Calculated properties

compound  space group  system  functional  remark  result  observed
monoclinic Al<sub>8</sub>Mg<sub>9</sub>Ca<sub>3</sub>Si<sub>12</sub>O<sub>48</sub>  C2  -  r2SCAN meta-GGA  -  density 3.57 g/cc; ΔE vs. competing phases 18 meV/atom; cohesion energy 6.19 eV per atom  -
monoclinic RhSe<sub>2</sub>Cl<sub>7</sub>  P2<sub>1</sub>/c  Na at the Rh position  r²SCAN+rVV10, against HSE06's band edges  -  acceptor ionization energy 2.11 eV; deepest defect transition level, from the nearer of the VBM and CBM 1.14 eV  -
monoclinic W<sub>2</sub>YTlO<sub>8</sub>  C2/c  -  DD-r²SCANH with spin-orbit coupling  -  energy by which the lowest direct gap exceeds the band gap with the DD-r2SCANH functional 0.09 eV  -
YSc2N3  P-3m1  -  derived from HSE06, and from the study of doping limits (r²SCAN, against HSE06's band edges)  -  Fermi energy range ΔE<sub>F</sub> between the two doping limits 3.00 eV  -
modified-fluorite ruthenium oxide  -  -  r2SCAN meta-GGA  -  G 160 GPa; E-modulus 399 GPa  -
CeCo4B4-type Rh<sub>4</sub>YB<sub>4</sub>  -  -  r2SCAN meta-GGA  -  cell volume per atom 11.6 Å^3/atom  volume 11.59 Å³/atom (diffraction)
tetragonal Cd<sub>3</sub>SiO<sub>5</sub> (cadmium oxyorthosilicate)  P4/nmm  -  r²SCAN+rVV10  -  density 6.41 g/cc; ΔE vs. competing phases 4 meV/atom; cohesion energy 4.47 eV per atom  -
monoclinic ordered Mn<sub>3</sub>Ge<sub>0.5</sub>Si<sub>0.5</sub>  C2/m  -  r2SCAN meta-GGA  -  G 65 GPa; E-modulus 153 GPa  -
orthorhombic ZrP<sub>2</sub>O<sub>7</sub> (zirconium(IV) pyrophosphate)  Pnnm  gap: HSE06, wavelength: 589, thickness: 500  an independent-particle absorption spectrum (r²SCAN, shifted to HSE06's gap)  -  theoretical energy of the absorption threshold above the fundamental gap 0.45 eV; refractive index at 589 nm 1.61; double refraction for 589 nm light 0.023  -
Ca3PdAs2  Pnma  -  r²SCAN+rVV10  -  net magnetization 0.00 μ_B/atom  -
orthorhombic In<sub>2</sub>PbO<sub>5</sub>  Cmcm  -  HSE06 hybrid DFT  -  theoretical smallest direct gap 1.73 eV; theoretical band gap including spin-orbit coupling 1.56 eV  -
double perovskite barium nickel tungstate  -  neutral Ni vacancy, Ni-rich regime  r²SCAN+U  -  energy of formation 4.82 eV  -
(001)-oriented monoclinic Cr<sub>2</sub>Hf<sub>2</sub>C<sub>3</sub> surface  C2/m  -  r²SCAN+rVV10  -  work function φ 3.99 eV  -
cubic tricobalt tetraoxide  -  -  two-component LDA  -  perfect-crystal positron annihilation lifetime 130.1 ps  -
tetragonal NiSi<sub>3</sub>P<sub>4</sub>  I-42m  neutral Ni vacancy, Ni-rich regime  r2SCAN meta-GGA  -  energy of formation 1.30 eV  -
(100)-oriented pyrite-type platinum dinitride surface  -  -  r²SCAN+rVV10  -  E<sub>surf</sub> 2.79 J/m²  -
(001)-oriented monoclinic BaAs<sub>3</sub> surface  C2/m  -  r²SCAN+rVV10  -  E<sub>surf</sub> 0.50 J/m²  -
monoclinic SnSe<sub>2</sub> (stannic selenide)  P2<sub>1</sub>/c  -  rev-vdW-DF2  -  cell volume per atom 30.3 Å^3/atom  SnSe2 (P-3m1): volume 25.64 Å³/atom (diffraction)
Ru2VSi  Fm-3m  -  r2SCAN meta-GGA  the magnetic order is undecided  net magnetization 0.00 μ_B/atom  -
3R-molybdenum(IV) selenide  -  Nb at the Mo position  a hydrogen-like model (on r²SCAN+rVV10's band mass)  a hydrogen-like estimate  acceptor ionization energy 0.08 eV; deepest defect transition level, from the nearer of the VBM and CBM 0.08 eV  -
chalcopyrite silver indium disulfide  -  vanadium at the In position  r²SCAN, against HSE06's band edges  -  donor transition level below the conduction band minimum 0.89 eV; deepest defect transition level, from the nearer of the VBM and CBM 0.58 eV; photon energy ħω_max at the maximum of the defect emission band 0.64 eV; classical carrier capture barrier ΔE<sub>b</sub> 0.41 eV  -
orthorhombic SrO<sub>2</sub> (strontium dioxide)  Pnma  (201) surface plane  band alignment in G0W0 (on r²SCAN's bands)  -  ionisation potential of the most stable crystal face from one-shot GW 5.55 eV; EA (G0W0) -0.31 eV  -
(001)-oriented orthorhombic HfCuKS<sub>3</sub> surface  Cmcm  -  r²SCAN+rVV10  -  E<sub>surf</sub> 0.70 J/m²  -
WMoB  Fmmm  (131) surface  r2SCAN meta-GGA  -  work function φ 4.74 eV  -
tetragonal Ga<sub>2</sub>TeSe<sub>2</sub>  I4<sub>1</sub>md  -  r2SCAN meta-GGA  -  density 4.84 g/cc; ΔE vs. competing phases -18 meV/atom; cohesion energy 3.22 eV per atom  -
(021)-oriented monoclinic P<sub>4</sub>Se<sub>4</sub> surface  P2<sub>1</sub>/c  -  r²SCAN+rVV10  -  E<sub>surf</sub> 0.17 J/m²  -
monoclinic Yb(NO3)3  P2_1/c, monoclinic  -  r2SCAN meta-GGA  -  density 3.67 g/cc; ΔE vs. competing phases -124 meV/atom; cohesion energy 4.15 eV per atom  -
orthorhombic GaSbO<sub>4</sub> (gallium antimonate)  Cmmm  -  r2SCAN meta-GGA  -  weighted surface energy of the Wulff shape 1.17 J/m²; dominant facet family's share of the equilibrium crystal shape (ECS) area 52 %; flatness of the equilibrium crystal shape 2.405; Wulff shape elongation 1.14; ECS sphericity 0.80; formation energy of a 5 nm nanoparticle -1.676 eV per atom  -
(0001)-oriented trigonal Nd<sub>6</sub>Ge<sub>3</sub>S<sub>14</sub> surface  P3  -  r²SCAN+rVV10  may be polar  E<sub>surf</sub> 0.85 J/m²  -
monoclinic ordered ZnGeSb<sub>0.5</sub>P<sub>1.5</sub>  C2  -  r2SCAN meta-GGA  -  cell volume per atom 21.8 Å^3/atom  -
orthorhombic Ga<sub>2</sub>Mg<sub>5</sub>Ba  Immm  -  r2SCAN meta-GGA  -  G 27 GPa; E-modulus 66 GPa  -
NbNi9Sn2  P4/mmm  interstitial B  r2SCAN meta-GGA  -  B binding energy (one added atom) 0.23 eV; partial atomic volume of a single added B atom 7.5 Å3; change in the cell's net magnetic moment due to a single boron interstitial 0.00 μB  -